Simulation summary

Q: What does HSE06 hybrid DFT give for monoclinic KLaNiWO₆ (space group P2₁/m, #11)?
A: The volume is 12.3 Å³/atom.

Q: What does r2SCAN meta-GGA give for rhombohedral Ag₂MnCrSe₄ (space group R3m, #160)?
A: The volume is 21.5 Å³/atom.

Q: What does r2SCAN meta-GGA give for triclinic GdGe₃₉SbTe₈Se₃₁ (space group P1, #1)?
A: The volume is 26.0 Å³/atom.

Q: What does r2SCANh give for triclinic Ag₈Mg₁₅AuGa₇TiS₃₂ (space group P1, #1)?
A: The volume is 22.2 Å³/atom.

Task: estimate the r2SCAN meta-GGA result for monoclinic KTh₂S₄ (space group P2₁/m, #11).
Answer: volume 32.6 Å³/atom

Q: What does HSE06 hybrid DFT give for cubic Cu₃AsS₄ (space group P4̄3m, #215) (NM calculation)?
A: The volume is 24.5 Å³/atom.
Experiment gives Cu3AsS4 (Pmn21) a volume of 18.27 Å³/atom (diffraction).

Task: estimate the r2SCAN+rVV10 result for trigonal Sr₂Ca₅Cd₂Se₃S₆ (space group P3̄m1, #164).
Answer: volume 24.0 Å³/atom

Task: estimate the r2SCAN meta-GGA result for cubic HfIr₃ (space group Pm3̄m, #221).
Answer: volume 15.3 Å³/atom
Experiment gives it a volume of 15.23 Å³/atom (diffraction).